[rev-vdW-DF2] MoPt2 (Immm), 4 GPa: atomic volume = 15 Å3/atom [expt.: MoPt2 (Immm) at ambient pressure: volume = 14.77 Å³/atom (diffraction)]
[LDA] ZrS (P63mc): atomic volume = 20 Å3/atom [expt.: ZrS (P4/nmm): volume = 19.88 Å³/atom (diffraction)]
[r2SCAN] IrGe4 (P3121), -4.5% biaxial strain in the (0001) plane: atomic volume = 16 Å3/atom
[PET-MAD-S 1.6 (machine-learned potential)] ordered Ga0.8Al0.2P0.4As0.6 (Imm2): atomic volume = 22 Å3/atom